DFT results

[hybrid DFT (HSE06)] Ta5Mo (space group Cmmm), pressure: 16 GPa: calculated bandgap energy = 0.00 eV
[evGW0@r2SCAN] Mg2CdZnTe4 (space group Cm), -0.5% [001] uniaxial strain: calculated bandgap energy = 2.79 eV
[hybrid DFT (HSE06)] RuPd3Ni2Si3 (space group Amm2): calculated bandgap energy = 0.00 eV
[HSE06+D3(BJ)] 1T-TiSe2 (space group P-3m1), +1.5% [11-20] uniaxial strain: calculated bandgap energy = 0.00 eV; vs lab value: unstrained TiSe2 (1T, normal state (1x1x1), P-3m1): band gap 0.07 eV (300 K, earlier equilibrium experiments)